Simulation summary

- rhombohedral HfSiC$_{2}$ [R3m, rhombohedral], (11$\bar{2}$0) face, 8.3 Å slab: r2SCAN ionization energy 3.84 eV
- tetragonal CaGa$_{3}$Si [I4mm, tetragonal], (100) face, 6.8 Å slab: PBE+D3 (remark: doubtful: it includes the strain energy of another functional's geometry) γ$_{surf}$ 0.75 J/m²
- monoclinic Zr$_{4}$PtZn [C2/m, monoclinic], (100) face, 21.4 Å slab: LDA mean nearest-neighbour (NN) spacing 2.803 Å, slab thickness d between the centres of the outermost atoms 19.46 Å, shortest interatomic contact 2.703 Å
- gamma-AgI: PBEsol V/N 33.5 A^3/atom [observed: volume = 34.31 Å³/atom (diffraction)]
- monoclinic ordered ZrAs$_{1.25}$P$_{0.75}$ [Pm, monoclinic]: PBE (remark: doubtful: it includes the strain energy of another functional's geometry) alloy formation enthalpy from the Pnma parent compounds ZrAs$_{2}$ and ZrP$_{2}$ 15.54 meV atom⁻¹
- cubic ordered Cd$_{0.25}$Hg$_{0.75}$S [P$\bar{4}$3m, cubic]: PBE alloy formation enthalpy from the F$\bar{4}$3m parent compounds HgS and CdS -2.142 meV atom⁻¹
- In$_{10}$AlGaTe$_{12}$, 2D form: HSE06@PBE calculated band gap 2.04 eV
- monoclinic Te$_{2}$GeO$_{6}$ [P2$_{1}$/c, monoclinic], P substitutional on O (site 2 of 3), 1 out of 24: MACE-MPA-0+D3(BJ) (machine-learned potential) substitution energy 4.85 eV